| Compound | Space group | Case | Method | Result | experimental value |
|---|---|---|---|---|---|
| Mn11Ge9N20 | I-4 | - | r²SCAN | ΔH_f -0.40 eV per atom | - |
| Ge5Te3SeS | R3m | temperature: 300, bands: hse06, carriers: electrons, doping: 19 | AMSET without the carriers' screening of phonons (r2SCAN's bands fitted to HSE06's, with spin-orbit coupling) | n-type carrier mobility at 300 K computed with AMSET 306 cm²/Vs; electron drift mobility along the second-best axis at T = 300 K from AMSET 231 cm²/Vs; fraction of electron scattering due to polar phonons in the pure crystal at 300 K 76 %; Fröhlich scattering rate for electrons in the pristine material at 300 K 21.4 per ps; μ_n from AMSET at 300 K and 10¹⁹ electrons/cm³ 288 cm²/Vs; electrical conductivity at an electron concentration of 10¹⁹ cm⁻³ and 300 K (AMSET) 461 S/cm | - |
| strontium aluminum oxide SrAl2O4 | P21 | temperature: 300 | Boltzmann equation in PET-MAD, on a structure that the potential relaxed and DFT didn't | proportion of lattice thermal conductivity due to interband phonon tunnelling at 300 K (Boltzmann transport, machine-learned interatomic potential) 24.00 %; four-phonon scattering fraction for heat-carrying phonons at 300 K (BTE, MLIP) 8.0 %; phonon MFP at 50% of cumulative κ_L at 300 K from the Boltzmann transport equation with an MLIP 13.1 nm; lattice thermal conductivity along the a axis at 300 K from the Boltzmann transport equation with a machine learning interatomic potential 2.66 W/(m·K); b-axis lattice thermal conductivity at 300 K (machine-learned interatomic potential, phonon BTE) 2.01 W/(m·K); MLIP-based BTE lattice thermal conductivity along c at 300 K 2.30 W/(m·K) | - |
| magnesium vanadium oxide Mg4V2O9 | P-3c1 | (0001)-oriented surface | r²SCAN | E_surf 0.98 J/m² | - |
| cubic Laves phase YFe2 | - | - | r²SCAN | ΔH_f 0.04 eV per atom | - |
| magnesium tungsten carbide MgWC2 | R-3m | - | r²SCAN | K_0 217 GPa | - |
| Sb2S3 | R-3m | - | r2SCAN+D4 | volume 24.5 Å³ per atom | Sb2S3 (Pnma): volume 24.41 Å³/atom (diffraction) |
| Ca2ScIn2GaO8 | Cm | - | HSE | theoretical direct band gap 3.27 eV; ρ 4.92 g/cm³; energy relative to competing phases 111 meV/atom | - |
| defect chalcopyrite CdAl2S4 | I-4 | - | G₀W₀@r2SCAN (with r2SCAN's spin-orbit coupling added) | theoretical G0W0+SOC direct band gap 4.70 eV; theoretical E_g,dir − E_g (G0W0+SOC) 0.04 eV | - |
| Zn2SbAs | P212121 | temperature: 300 | r2SCAN+rVV10 | r2SCAN Boltzmann-transport lattice thermal conductivity κ_l along the best-conducting direction at 300 K 2.30 W/(m·K); average lattice thermal conductivity κ_L at 300 K without isotope scattering (Boltzmann transport equation, r2SCAN) 2.15 W/(m·K); proportion of heat-carrying phonon scattering due to four-phonon interactions in an r2SCAN BTE calculation at 300 K 8.0 %; thermal-conductivity-weighted median phonon mean free path at 300 K from r2SCAN BTE calculations 75.9 nm; κ_L along a at 300 K (BTE, r2SCAN) 1.95 W/(m·K); r2SCAN lattice thermal conductivity κ_L in the b direction at 300 K from the phonon Boltzmann equation 2.30 W/(m·K) | - |
| Zn3Te2S | Cmc21 | - | r²SCAN | IR intensity of the strongest mode 253 km/mol per formula unit; ΣI_IR/V (all modes) 8.35 km/mol per Å³; strength of the most intense infrared absorption line normalised to the summed strength of all lines 20 %; highest Γ-point phonon frequency without LO–TO splitting 295 cm⁻¹ | - |
| LiTaNb2HO3 | P4/mmm | - | r²SCAN | volume 10.0 Å³ per atom | - |
| lithium cadmium gallium arsenide LiCdGa3As4 | P-43m | - | HSE | theoretical direct band gap 0.70 eV | - |
| magnesium gallium tin oxide MgGa2SnO6 | R3 | - | HSE | volume 10.3 Å³ per atom | - |
| lead titanium tin oxide Pb7Ti4Sn3O21 | R3 | - | r²SCAN | high-frequency dielectric constant ε_∞ (r2SCAN) 6.18 | - |
| lithium tantalum niobium oxide Li8TaNb7O24 | R3 | - | HSE | net spin moment 0.00 Bohr magnetons per atom | - |